At the BLYP level, B20 PdGa shows a volume of 17 Å³/atom. In experiments on it, the volume is 14.68 Å³/atom (295 K, diffraction).

According to optB86b-vdW, thorium sesquisulfide [No. 62] has a lattice constant a of 10.853 Å, a lattice constant b of 3.919 Å and a lattice constant c of 10.815 Å. When it is measured, a = 10.99, b = 3.96, c = 10.85 Å (diffraction, on the paper's own axes).

At the r2SCAN meta-GGA level, cubic barium zirconate [No. 221] (structure relaxed with r2SCAN+rVV10) shows an electronic permittivity of 4.48. In experiments on BaZrO3 (Pm-3m), the electronic permittivity is 4.

According to LAK, rock-salt cesium fluoride has an isotropic shear modulus of 11.5 GPa, an isotropic Young's modulus of 30.6 GPa, an isotropic Poisson's ratio of 0.334, an elastic constant C11 of 61.3 GPa, an elastic constant C12 of 15.5 GPa and an elastic constant C13 of 15.5 GPa. When it is measured, the shear modulus is 9.61 GPa (NaCl structure, polycrystal, 298 K, Voigt-Reuss-Hill average of single-crystal constants, from single-crystal elastic constants), the Young's modulus is 25.41 GPa (NaCl structure, polycrystal, 298 K, Voigt-Reuss-Hill average of single-crystal constants, from single-crystal elastic constants), the Poisson's ratio is 0.318 (Voigt-Reuss-Hill average of Haussühl's measured elastic constants), the C11 is 44.06 GPa (NaCl structure, single crystal, 298 K, adiabatic, ultrasonic) and the C12 is 12.45 GPa (300 K).

At the PBE0 level, Ag6Mo10O33 [P-1] (remark: it relaxed far from the starting structure) shows a computed least direct gap of 4.34 eV.

At the B3LYP level, the manganese niobium oxide Mn4Nb2O9 [No. 165] shows a spin moment of Mn of 4.21 μB. In the lab, it shows an ordered moment of 5 μB (trigonal, for Mn, 4.2 K).

At the r2SCAN+D4 level, δ′-LiAl3 shows a volume of 16 Å³/atom.

According to r2SCANh, β1-trinickel silicide has an energy of formation of -0.4 eV/atom. As measured, it has a formation enthalpy of -35.5 kcal/mol (298 K).

At the HSE06+D3 level, Lu5Si3 [P63/mcm] shows an energy of formation of -0.8 eV/atom.

At the PBE0 level, stannite-type copper zinc germanium selenide shows a lattice constant a of 5.589 Å and a lattice constant c of 11.293 Å. Experimentally, Cu2ZnGeSe4 (I-42m) has a = 5.622, c = 11.06 Å (stannite, 300 K).

According to MS2, ammonium chloride [No. 215] has an isotropic shear modulus of 13.8 GPa, an isotropic Young's modulus of 35.0 GPa, an isotropic Poisson's ratio of 0.274, an elastic constant C11 of 47.2 GPa, an elastic constant C12 of 15.1 GPa and an elastic constant C13 of 15.1 GPa.

At the DFT-LDA level, BaIrO3 [Pm-3m] shows a net moment of 0.0 μB/atom. Experimentally, BaIrO3 (9-layer polytype, C2/m) has a saturation moment per atom of 0.006 μB (5 K, magnetisation).

According to revPBE+D3, the calcium aluminum niobium oxide Ca2AlNbO6 [No. 14] has a static permittivity of 24. When it is measured, the static permittivity is 27 (ceramic, at 7.02 GHz).

According to r2SCAN+rVV10, the sodium barium copper sulfide NaBa2Cu3S5 [No. 12] has a volume of 21 Å³/atom. Experimentally, it has a volume of 21.35 Å³/atom (293 K, diffraction).

According to MS2, delta-yttrium dihydride has an energy of formation of -0.8 eV/atom. In the lab, it shows a formation enthalpy of -225 kJ/mol.

At the r2SCAN+rVV10 level, pyrochlore yttrium dititanate [No. 227] shows a cohesive energy of 7.21 eV per atom.